Computed values

1. Ag1 Cl1 (space group P6₃mc): PBEsol compression modulus 39 GPa [expt.: Ag1 Cl1 (Fm-3m): bulk modulus 44.2 GPa (single crystal, 298 K, from single-crystal elastic constants)]
2. Ag1 Nb3 (space group Pm3̄m): PW91 density of states within about 0.2 eV of the Fermi energy 1.271 states/eV per atom, Fermi-surface average of v_F 3.850 10⁵ m/s
3. calcite-type ScBO3 (space group R-3c), on the lattice of InBO3: GLLB-SC calculated direct gap E_g,dir 7.551 eV
4. antifluorite Li₂Se (space group Fm3̄m), +2% strain applied along the [111] axis: PBEsol (remark: without LO-TO splitting) highest Γ-point phonon frequency 350 cm⁻¹
5. fluorite-type AuGa₂, P = 10 GPa: WC cell volume per atom 17.4 Å³ per atom [expt.: AuGa2 (Fm-3m) at ambient pressure: volume 18.57 Å³/atom (diffraction)]
6. B2 YZn, -1% (001) biaxial strain: PBEsol ρ_0λ within the basal plane 11.57 10⁻¹⁶ Ω m², ρ × λ parallel to the c axis 9.287 10⁻¹⁶ Ω m², energy difference ΔE with respect to the unstrained lattice 1.389 meV atom⁻¹, mean in-plane stress (negative in compression) -0.964 GPa
7. Al1 Ga1 N2 (space group R3̄m): PET-OMAD-S (machine-learned potential) elastic stiffness constant C44 129.0 GPa, VRH Poisson's ratio 0.239, polycrystalline longitudinal elastic wave velocity v_l 8.924 km s⁻¹, polycrystalline transverse sound velocity 5.227 km s⁻¹, elastic Debye temperature θ_D 834.1 K
8. SrMg2Sb2 (space group P-3m1), -1% biaxial strain in the (0001) plane: PET-OMat-S+D3(BJ) (machine-learned potential) energy difference ΔE with respect to the unstrained lattice 1.670 meV atom⁻¹, mean in-plane stress (negative in compression) -0.917 GPa